Simulation summary

Task: estimate the DFT-PBEsol result for 2H-SiC (P63mc) (-1.5% uniaxial strain along [0001]).
Answer: lowest optical-branch frequency at the BZ center (negative for an imaginary mode) 252.5 cm⁻¹

Task: estimate the optB88-vdW result for CdMnSSe (Cm) (-0.5% biaxial strain in the (001) plane).
Answer: total magnetic moment per atom 1.25 μB per atom

Q: What does HSE06@PBE give for AlGa3In2N6 (Cm, no. 8)?
A: The calculated E_g (direct) is 2.147 eV.

Task: estimate the WC result for zinc-blende aluminium arsenide (-2% uniaxial deformation along [111]).
Answer: calculated E_g (direct) 1.592 eV
When unstrained AlAs (F-43m) is measured, the smallest direct gap is 3.1 eV (300 K, at Gamma).

Task: estimate the DFT-PBE result for Rb2SnI6 (Fm-3m) (+2.4% biaxial strain in the (001) plane, other dimensions held).
Answer: calculated E_g (direct) 0.254 eV

Q: What does DFT-r2SCAN give for breithauptite (NiSb) (P63/mmc)?
A: The cell length a is 3.926 angstrom, the c lattice constant is 5.130 angstrom, the crystal density is 8.752 g/cc, the average nearest-neighbor distance is 2.585 angstrom, the shortest Ni–neighbor distance in the first coordination shell is 2.565 angstrom and the first-shell Ni bond distance (max.) is 2.604 angstrom.
In the lab, it shows a = 3.935, c = 5.136 Å (diffraction) and a density of 8.23 g/cm³ (breithauptite, specific gravity).

Q: What does DFT (LDA) give for a 2D form of TiSSe (remark: doubtful: it includes the strain energy of another functional's geometry)?
A: The ΔH_f is -1.24 eV atom⁻¹.

Task: estimate the DFT-PBE result for CuCoC2 (Amm2, no. 38).
Answer: volume per atom 8.7 A^3/atom

Q: What does optB88-vdW give for ordered ZnS0.8Se0.2 (I-4m2, no. 119) (ε_biax = +1.2% in the (001) plane)?
A: The hole effective mass m_h* harmonically averaged over directions is 0.347 m₀, the strain energy is 1.466 meV/atom and the average in-plane stress (tensile positive) is 0.820 GPa.

Q: What does DFT-PBE give for ZnPbS2 (R-3m, no. 166)?
A: The lowest optical-branch frequency at the BZ center (negative for an imaginary mode) is -52.71 cm⁻¹.

Q: What does DFT-r2SCAN give for CrVMnO4 (C2/c, no. 15)?
A: The total magnetic moment per atom is 0.00 μB per atom.

Task: estimate the PET-OMAD-S (machine-learned potential) result for ZnHg3S2Se2 (I4/mmm, no. 139).
Answer: G_H 26.60 GPa, E_VRH 71.20 GPa, C11 119.4 GPa, C12 57.35 GPa, C13 48.08 GPa and C33 115.1 GPa

Q: What does DFT-PBE give for MgZn4S5 (R3m)?
A: The calculated bandgap is 2.12 eV.

Q: What does PBE+U give for CrTlO2F2 (P21/m, no. 11)?
A: The volume per atom is 16.6 A^3/atom.

Q: What does DFT-PBE give for Ge2ZrTiO6 (P4/mmm) (remark: doubtful)?
A: The hole effective mass m_h* harmonically averaged over directions is 1.636 m₀.

Task: estimate the DFT-PBEsol result for zinc-blende BP (F-43m) (-2.4% biaxial strain in the (110) plane).
Answer: lowest optical-branch frequency at the BZ center (negative for an imaginary mode) 827.3 cm⁻¹, direction-averaged optical dielectric constant 9.356 and n_∞ (orientational average) 3.059
In experiments on unstrained BP (F-43m), the refractive index is 3 (at 632.8 nm, 298 K, Brewster angle). In experiments on unstrained BP (zinc-blende, F-43m), the electronic permittivity is 8.2.

Task: estimate the PBE+U result for Sm3TbFe4O12 (P-42m).
Answer: cell length a 5.485 angstrom and c lattice constant 7.800 angstrom

Task: estimate the mBJ result for Al2YSc2N5 (C2/m, no. 12).
Answer: conduction-band effective mass 0.44 m₀

Q: What does PET-OMAD-S (machine-learned potential) give for Pt6GeSi2 (P-6, no. 174)?
A: The ΔH_f is -0.58 eV atom⁻¹.

Q: What does PET-OMAD-S (machine-learned potential) give for ZrGeSi4N8 (R3m, no. 160)?
A: The C44 is 171.6 GPa, the Poisson's ratio (Voigt–Reuss–Hill average) is 0.215, the longitudinal acoustic velocity (polycrystalline average) is 10.03 km/s, the aggregate shear-wave velocity V_S is 6.040 km/s and the θ_D from elastic constants is 939.4 K.

Task: estimate the GFN1-xTB (tight binding) result for a 2D form of ordered W0.5Mo0.5Se2 (in-plane strain: +1%, biaxial).
Answer: hole effective mass m_h* harmonically averaged over directions 0.947 m₀, strain energy 2.102 meV/atom and average in-plane stress (tensile positive) 1.040 N/m

Task: estimate the DFT-PBE result for LaNaPI (P4/mmm, no. 123) (remark: doubtful).
Answer: hole effective mass m_h* harmonically averaged over directions 0.225 m₀

Task: estimate the DFT-r2SCAN result for B3NPAs (Cm, no. 8).
Answer: volume per atom 10.4 A^3/atom

Q: What does DFT-PBEsol give for InGa2As2Sb (I-4m2) (+1.2% shear strain between [110] and [001]) (remark: without LO-TO splitting)?
A: The ω_max(Γ) is 238 cm⁻¹.

Q: What does PW91 give for MgCu2-type W2Zr (uniaxial strain ∥ [111]: +2.4%, transverse dimensions constant)?
A: The density of electronic states g(E) within roughly 0.2 eV on either side of the Fermi level is 0.473 states/eV per atom, the strain energy is 11.13 meV/atom and the applied uniaxial stress (σ > 0 for tension) is 7.783 GPa.

Q: What does DFT-PBEsol give for AsGaS2Te (Imm2, no. 44)?
A: The ΔH_f is -0.14 eV atom⁻¹.

Q: What does WC give for Mn3Fe3GaGe (P4mm)?
A: The density of electronic states g(E) within roughly 0.2 eV on either side of the Fermi level is 0.719 states/eV per atom, the degree of spin polarisation around E_F is 19.00 % and the largest on-site spin moment is 2.168 μ_B.

Q: What does rigid-ion Morse (force field) give for ZrSnSi2O8 (P3m1, no. 156)?
A: The lowest optical-branch frequency at the BZ center (negative for an imaginary mode) is -227.8 cm⁻¹.

Task: estimate the DFT-r2SCAN result for a 2D form of Sc2Se2Te (in-plane strain: +2.4%, biaxial).
Answer: conduction-band effective mass 1.05 m₀

Q: What does MACE-MPA-0 (machine-learned potential) give for Al3Mn6TaAs3 (P-6m2, no. 187)?
A: The volume per atom is 14.1 A^3/atom.

Q: What does rev-vdW-DF2 give for NbFeSn2O6 (Pmm2, no. 25) (uniaxial strain ∥ [010]: +1.6%, transverse dimensions constant)?
A: The average nearest-neighbor distance is 1.967 angstrom, the shortest Sn–neighbor distance in the first coordination shell is 2.216 angstrom and the first-shell Sn bond distance (max.) is 2.682 angstrom.

Q: What does MACE-MPA-0 (machine-learned potential) give for Bi2Pd2Ba (P4/mmm, no. 123) (remark: doubtful: it relaxed to a cell whose proportions differ from the given one's by over 8%)?
A: The G_H is 16.36 GPa, the E_VRH is 42.27 GPa, the C11 is 75.27 GPa, the C12 is 9.47 GPa, the C13 is 26.71 GPa and the C33 is 36.87 GPa.